In the lab, GdAg2 (I4/mmm) shows a volume of 21.84 Å³/atom (diffraction). Calculations on orthorhombic GdAg₂ [Imma, no. 74] with DFT (r2SCAN) yield a volume per atom of 22.2 A^3/atom.
When Sr2NiWO6 (I4/m) is measured, the volume is 12.22 Å³/atom (diffraction). With r2SCAN+U, we obtain for double perovskite strontium nickel tungstate [I4/m, no. 87] a volume per atom of 12.3 A^3/atom.
Calculations on CsMnAs [P4/nmm] with DFT (r2SCAN) yield a volume per atom of 29.4 A^3/atom.
With DFT (r2SCAN), we obtain for hexagonal ZrMn₆Ga₂Ge₄ [P6/mmm, no. 191] a volume per atom of 14.3 A^3/atom.
Calculations on PdPb5Bi4 [I-4] with DFT (r2SCAN) yield a volume per atom of 31.1 A^3/atom.
With DFT (r2SCAN), we obtain for tetragonal pentatungsten trisilicide a volume per atom of 14.3 A^3/atom.
With r2SCAN+rVV10, we obtain for BaCu2HfSe4 [C2/m] a volume per atom of 23.2 A^3/atom.
Calculations on hexagonal AcCl₂F [P6₃/mmc, no. 194] with DFT (r2SCAN) yield a volume per atom of 26.4 A^3/atom.
Measurements on VO2 (P42/mnm) find a volume of 9.77 Å³/atom (diffraction). With hybrid DFT (HSE06), we obtain for rutile vanadium dioxide [P4₂/mnm, no. 136] a volume per atom of 9.7 A^3/atom.
With DFT (r2SCAN), we obtain for Zr3P [Cmcm] a volume per atom of 20.0 A^3/atom.
Calculations on Li4Mg3GeAs2 [P3m1] with DFT (r2SCAN) yield a volume per atom of 18.3 A^3/atom.
Experimentally, I (Cmce) has a volume of 41.15 Å³/atom (100 K, diffraction). Calculations on tetragonal iodine [I4₁/amd, no. 141] with DFT (PBE) yield a volume per atom of 44.4 A^3/atom.
Calculations on monoclinic thionyl fluoride [P2₁, no. 4] with r2SCAN+rVV10 yield a volume per atom of 14.9 A^3/atom.
Calculations on rhombohedral CsTcH₈ [R3m, no. 160] with DFT (r2SCAN) yield a volume per atom of 13.7 A^3/atom.
With DFT (PBE), we obtain for Ta2WTe [P4/nmm] a volume per atom of 20.7 A^3/atom.
When VF4 (P21/c) is measured, the volume is 12.83 Å³/atom (diffraction). With r2SCAN+U+rVV10, we obtain for VF4 [Fdd2] a volume per atom of 11.9 A^3/atom.